Compound  Space group  Case  Functional  Remark  Result  experimental value
Mg₄PtCu₃  P4/mmm, #123  -  LAK  doubtful: it includes the strain energy of another functional's geometry  ΔH_f -0.30 eV per atom  -
Ag₂HfSeO₆  R3, #146  cell parameters taken from Ag₂HfTeO₆  HSE06  -  calculated energy band gap 1.93 eV  -
Ir3NiSi2  Ibam  -  MACE-MPA-0 (machine-learned potential)  -  ΔH_f -0.49 eV per atom  -
Ag₅PS₄Cl₂  Amm2, #38  -  MACE-MPA-0 (machine-learned potential)  -  atomic volume 22.6 A^3/atom  volume = 21.53 Å³/atom (diffraction)
MgY3Sn2  P4/mmm  -  HSE06  -  lowest zone-centre optic mode frequency (negative when imaginary) 36.97 cm-1  -
Ti₈Ir  I4/mmm, #139  pressurized to 12 GPa  r2SCAN  -  dilatation ΔV/V -7.515 %  -
anhydrous phase B (Mg₁₄Si₅O₂₄)  -  (001) in-plane biaxial strain of -1%  PBEsol  -  E(ε) − E(0) 2.045 meV/atom; avg. in-plane stress (+ = tension) -3.384 GPa  -
C₄₄H₃₄N₂Se₆  P1̄, #2  -  LDA  -  atomic volume 9.6 A^3/atom  -
MnCu₅Al  P4/mmm, #123  cell parameters taken from MnAu₅Al  HSE06  -  density of states N(E) averaged over approximately E_F ± 0.4 eV 0.304 states/eV per atom; maximum atom-resolved spin moment 4.706 μ_B  -
ZrGeW₂Si₂  Amm2, #38  -  r2SCAN+SOC  -  density of states N(E) averaged over approximately E_F ± 0.2 eV 0.424 states/eV per atom  -
LuNb2Al4  I4/mmm  +1% biaxial strain in the (001) plane  r2SCAN  -  atomic volume 18.4 A^3/atom  -
lithium barium orthosilicate (Li₂BaSiO₄)  I4̄2m, #121  (100) in-plane biaxial strain of -2%  GW (G0W0@HSE06)  -  threshold energy for strong absorption (10 per micrometer) 8.710 eV; reflectivity at 589 nm 6.213 %; n(589 nm) 1.664; optical constant k at λ = 589 nm 0.000; n(193 nm) 1.816; optical constant k at λ = 193 nm 0.000  -
Nd₂ScNO₃  I4mm, #107  -  HSE06  -  calculated energy band gap 2.58 eV  -
ruthenium tetroxide (RuO₄)  C2/c, #15  -0.75% strain applied along the [100] axis  MACE-MPA-0+D3(BJ) (machine-learned potential)  -  E(ε) − E(0) 0.106 meV/atom; stress along the uniaxial loading direction (positive for tension) -0.303 GPa  -
Mn₃FeGe₂F₁₂  C2, #5  -  r2SCAN  -  atomic volume 14.1 A^3/atom  -
Ge₂Bi₂Te₅  Cm, #8  (100) in-plane biaxial strain of -0.8%  MACE-MPA-0 (machine-learned potential)  -  atomic volume 33.4 A^3/atom  -
WRuIr₂O₈  Cmm2, #35  +1% strain applied along the [100] axis  LDA  -  atomic volume 10.6 A^3/atom  -
Ba₃Ge₄  Cmmm, #65  (001) in-plane biaxial strain of -1.5%  r2SCAN  -  a 11.63 Å; b-axis lattice constant 12.10 Å; unit-cell parameter c 12.32 Å; crystal density 5.380 g/cm³; average nearest-neighbor distance 2.909 Å; shortest bond length from Ba to its first coordination sphere 3.285 Å  Ba3Ge4 (Cmmm): a = 11.799, b = 12.21, c = 12.097 Å (diffraction, on the paper's own axes)
Cu₂Au₂In₃Sn  Pmm2, #25  -  LDA  -  density of states N(E) averaged over approximately E_F ± 0.2 eV 0.321 states/eV per atom  -
CoSeCl  C2/m  -  DD-RSH-CAM  -  calculated minimum vertical band gap 2.749 eV  -
Hf₂Ni₃CuGa₂  P3m1, #156  -0.75% strain applied along the [0001] axis  PBEsol  -  density of states N(E) averaged over approximately E_F ± 0.2 eV 0.461 states/eV per atom; E(ε) − E(0) 0.636 meV/atom; stress along the uniaxial loading direction (positive for tension) -1.836 GPa  -
Pb2MgZnS4  Pm  -  PBEsol  without LO-TO splitting  highest-frequency Γ mode without LO–TO splitting 362 cm-1  -
BAl₃N₂As₂  Cmm2, #35  -  PBEsol  -  atomic volume 13.7 A^3/atom  -
Ta2Co3NiSi6  R3m  at 12 GPa  PBEsol  -  density of states N(E) averaged over approximately E_F ± 0.4 eV 0.351 states/eV per atom  -